First-principles data

[r2SCAN] zinc telluride (ZnTe): volume = 29 Å³ per atom; vs lab value: volume 28.22 Å³/atom (diffraction)
[r2SCAN+rVV10] P6/mmm TaB2 (0001)/F-43m CuBr (110) junction: shortest interatomic distance across the interface = 2.53 Å, dipole potential step across the interface = -0.0124 eV
[r2SCAN+rVV10 with HSE06 band edges] F-43m AlP (110)/F-43m BP (110) junction: VBO (AlP relative to BP) = -1.15 eV, CBO (AlP relative to BP) = -0.832 eV
[HSE06 + SOC] Cd0.0625Mg0.9375Se0.6875Te0.3125/InAs on InAs(110): VBO (Cd0.0625Mg0.9375Se0.6875Te0.3125 relative to InAs) = -1.18 eV, calculated E_g(Cd0.0625Mg0.9375Se0.6875Te0.3125) = 2.75 eV, calculated E_g(InAs) = 0.300 eV
[HSE06 + SOC] AlxGa1−xP (x = 0.625)/In0.4375Ga0.5625As0.25P0.75 heterojunction, coherently strained to (001)-oriented GaAs0.5P0.5: CBO (In0.4375Ga0.5625As0.25P0.75 relative to Al0.625Ga0.375P) = 0.207 eV, VBO (Al0.625Ga0.375P relative to In0.4375Ga0.5625As0.25P0.75) = -0.561 eV, calculated E_g(Al0.625Ga0.375P) = 2.06 eV, calculated E_g(In0.4375Ga0.5625As0.25P0.75) = 1.70 eV
[r2SCAN+rVV10 with HSE06 band edges] BiOCl/SiH heterobilayer: CBO (BiOCl relative to SiH) = -2.03 eV
[r2SCAN+rVV10 with HSE06 band edges] F-43m GaP (100)/P2_12_12_1 As2O5 (100) junction: VBO (GaP relative to As2O5) = 3.83 eV, CBO (GaP relative to As2O5) = 2.26 eV
[r2SCAN+rVV10 with HSE06 band edges] Pna2_1 CdP2 (100)/Fm-3m HfO2 (110) junction: VBO (CdP2 relative to HfO2) = 2.69 eV, CBO (CdP2 relative to HfO2) = -0.627 eV
[r2SCAN+rVV10] Ia-3 La2O3(110) on F-43m GaP(110): work of separation = 1.41 J/m², shortest interatomic distance across the interface = 1.91 Å, dipole potential step across the interface = -3.30 eV
[a dielectric-dependent hybrid + SOC] KNb0.5Sb0.5O3/KTaO3 on CaZrO3(001): VBO (KNb0.5Sb0.5O3 relative to KTaO3) = -0.183 eV, calculated E_g(KNb0.5Sb0.5O3) = 4.33 eV, calculated E_g(KTaO3) = 3.73 eV
[r2SCAN+rVV10] F-43m TaRuSb(110) on Fd-3m Si(110): work of separation = 2.71 J/m², shortest interatomic distance across the interface = 2.48 Å, dipole potential step across the interface = -1.05 eV
[r2SCAN+rVV10 with HSE06 band edges] F-43m InAs (110)/R3m GeTe (11-20) junction, lattice match 2: VBO (InAs relative to GeTe) = -0.601 eV, CBO (InAs relative to GeTe) = -1.02 eV
[r2SCAN+rVV10 with HSE06 band edges] P-4m2 InGaP2(001) [zincblende (100)] on P63/mmc CuScO2(11-20): VBO (InGaP2 relative to CuScO2) = 1.18 eV, CBO (InGaP2 relative to CuScO2) = -0.692 eV
[a dielectric-dependent hybrid + SOC] PbHfO3/CaHfO3 on KTaO3(001) (remark: this method failed a lab check: barrier for electrons): CBO (CaHfO3 relative to PbHfO3) = 2.56 eV
[r2SCAN+rVV10] I4/mmm Mn2Au (103)/Pa-3 MgSe2 (100) junction, lattice match 2: shortest interatomic distance across the interface = 2.33 Å, dipole potential step across the interface = -1.14 eV
[r2SCAN+rVV10] P6_3/mmc VP (10-10)/C2/m In2Si2O7 (110) junction: shortest interatomic distance across the interface = 1.67 Å, dipole potential step across the interface = 0.315 eV